Simulation summary

ScHO2 (Cmc2_1), atomically thin sheet, number of layers: 1 by rev-vdW-DF2 -> ionization energy 5.35 eV
ordered Cd0.5Zn0.5Te(11-20) surface (P3m1), t_film = 4.5 Å by HSEsol -> ionization energy 6.21 eV
ordered In0.5Ga0.5Te (P6_3mc), atomically thin sheet, number of layers: 1 by HSE06@PBE (remark: doubtful) -> ionization energy 5.69 eV
Ga2TeSe (R3m), sheet, 2 layers by PBEsol+D3 (remark: doubtful) -> ionization energy 5.52 eV
CuPt-ordered InAlP2 (R3m), (11-20) surface, 6.1 Å film by HSE06@PBE -> ionization energy 5.88 eV
LiNbO3 (C2/c), (001) surface, 19.6 Å film by r2SCAN+D3(BJ)-ATM -> ionization energy 6.47 eV
rutile titanium dioxide(100) surface (P4_2/mnm), t_film = 9.2 Å by DFT (PBEsol) -> ionization energy 7.70 eV [measured: TiO2 (P42/mnm): ionisation energy = 8 eV ((110) face)]
ZrSiC2(11-20) surface (P3m1), t_film = 8.2 Å by DFT (PBE) (remark: doubtful: the cells may differ in a second way, such as a distortion that only some of them made, so their differences needn't come from the stated change) -> ionization energy 3.53 eV